PBE+D3 gives a neutral fluorine interstitial (Fᵢ) in phenacite-type Ge₃N₄ (28-site supercell) (remark: doubtful) a net spin moment of the cell of 0.183 μB and a largest spin moment on one atom of 0.098 μB.

PBE predicts that a K2NiF4-type Ba₂RuO₄(001) slab (slab thickness = 13.6 Å) has a net moment of 0.2 μB/atom.

Measurements on SiO2 (phase not stated) find a mean surface energy of 0.307 J/m² (silica). PET-OMAD-S (machine-learned potential) predicts that the (001) surface of alpha-cristobalite SiO2 (P43212) (8.8 Å film) has a surface energy of 2.0 J/m2.

PBEsol predicts that the (110) surface of D03 Fe3Ga (Fm-3m) (4.0 Å film) has a density of states within about 0.2 eV of the Fermi level of 1.067 states/eV per atom, a spin polarisation near the Fermi level of -53.17 % and a largest spin moment on one atom of 2.577 μB.

LDA predicts that a trigonal SnPbSSe(11-20) slab (No. 156) (slab thickness = 8.1 Å) (remark: doubtful: it includes the strain energy of another functional's geometry) has a surface energy of 0.4 J/m2.

PBE predicts that an orthorhombic In₃P₂As(010) slab (No. 44) (slab thickness = 12.8 Å) has a surface energy of 0.6 J/m2.

In the lab, bulk InP (sphalerite, F-43m) shows a band gap of 1.35 eV (at Γ). revPBE gives a zinc-blende InP(110) slab (No. 216) (slab thickness = 12.6 Å) a theoretical smallest direct gap of 1.094 eV.

MACE-MPA-0 (machine-learned potential) predicts that a neutral Ga-on-In antisite in InGa2AlP4 (P-4m2) (32-atom cell, from the pure elements) has a defect formation energy of -0.4 eV.

TASK predicts that ZrGe2SiO8 (Pm) has a theoretical band gap of 2.8 eV.

r2SCAN predicts that a rhombohedral HfZrCN(11-20) slab (No. 160) (slab thickness = 8.2 Å) (remark: doubtful: it includes the strain energy of another functional's geometry) has a surface energy of 3.3 J/m2.

LDA predicts that monoclinic NbMo₂WTe₈ (No. 6) (remark: doubtful: it includes the strain energy of another functional's geometry) has an energy of mixing from NbW3Te8 and NbMo3Te8 in the Pm structure of -0.500 meV/atom.

PBEsol gives an orthorhombic Ta₂VC₃(001) slab (No. 71) (slab thickness = 13.8 Å) a work function of 4.1 eV.

PBEsol predicts that a 2D form of monoclinic Mo₄SSe₇ (No. 8) (1 layer thick) (remark: doubtful) has an electron affinity of 3.9 eV.

PBEsol predicts that orthorhombic Cs₄AgAu₃O₄ (No. 42) has a volume of 26 Å³/atom.

PBEsol predicts that a L12 TiZn₃(111) slab (slab thickness = 8.9 Å) has a surface energy of 1.6 J/m2.

RPBE gives the (100) surface of SnGeO4 (Cmmm) (13.1 Å film) an ionization energy of 7.8 eV.

Experiment gives GeSe (orthorhombic (GeS-type, Pnma)) an ionisation energy of 5.47 eV (photoemission). rev-vdW-DF2 gives a 2D form of orthorhombic GeSe (2-layer slab) an ionization energy of 4.7 eV.

PET-OMat-S+D3(BJ) (machine-learned potential) predicts that a 2D form of rhombohedral InGaSe₂ (No. 160) (4-layer slab) has a cleavage energy of 0.3 J/m2.

LDA predicts that a neutral antimony vacancy defect (Vac_Sb) (site 1 of 6) in trigonal GaAlSb₂ (No. 156) (36-site supercell) has a mean outward shift of the defect site's first shell of neighbours of -0.557 Å and a largest shift of a host atom of 0.950 Å.

LAK predicts that a sheet of TiSn4S10 (C2/m) (2 layers) has an electron affinity of 5.7 eV.

r2SCAN gives the (001) surface of CoNiAl2 (P21) (4.6 Å film) a mean distance to the nearest neighbour of 2.340 Å, a distance between the film's outermost nuclei of 3.022 Å and a shortest distance between two atoms of 2.331 Å.

PBEsol gives mercury incorporated on the indium sublattice (Hg_In) in rhombohedral AgInTe₂ (No. 166) (1 in every 7 substituted) a substitution energy of 0.6 eV.

rev-vdW-DF2 gives monoclinic Hf₅C₂N₃ (No. 12) a density of states within about 0.4 eV of the Fermi level of 0.224 states/eV per atom.

PET-OMAD-S (machine-learned potential) predicts that the (11-20) surface of Ti2C (R-3m) (4.6 Å film) has a surface energy of 2.9 J/m2.

r2SCAN predicts that a rhombohedral CsICl₂(10-10) slab (No. 166) (slab thickness = 3.6 Å) has a mean distance to the nearest neighbour of 2.753 Å, a distance between the film's outermost nuclei of 6.431 Å and a shortest distance between two atoms of 2.501 Å.

PBEsol gives tetragonal W₃MoO₁₂ (No. 75) an energy of formation of -2.1 eV/atom.

MACE-MPA-0 (machine-learned potential) gives monoclinic Pb₃Zr₂TiO₉ (No. 6) an energy of formation of -2.5 eV/atom.

EAM (force field) predicts that the (11-20) surface of PtCu2 (P-3m1) (5.4 Å film) has a surface energy of 2.3 J/m2.

PBE+D3(BJ) gives hexagonal TaNbW₂S₄Se₄ (No. 187) a density of states within about 0.4 eV of the Fermi level of 0.401 states/eV per atom, a shear modulus (Hill average) of 37.53 GPa, a Young's modulus (Hill average) of 92.64 GPa, an elastic constant C11 of 197.3 GPa, an elastic constant C12 of 48.77 GPa and an elastic constant C13 of 9.54 GPa.

optB88-vdW gives a hexagonal AlHfN₂F(11-20) slab (No. 187) (slab thickness = 11.6 Å) (remark: doubtful: it includes the strain energy of another functional's geometry) a surface energy of 1.4 J/m2.

PBE gives rhombohedral In₂GaAlN₄ (No. 160) a theoretical smallest direct gap of 0.410 eV.

PBEsol predicts that Cu substituting for Co in TaCo2Al (P4/mmm) (12.5% Cu) has a lattice constant a of 2.773 Å, a lattice constant c of 6.552 Å, a mean distance from the doped site to its 13 nearest neighbours of 2.673 Å and a change in volume per atom of 0.992 %.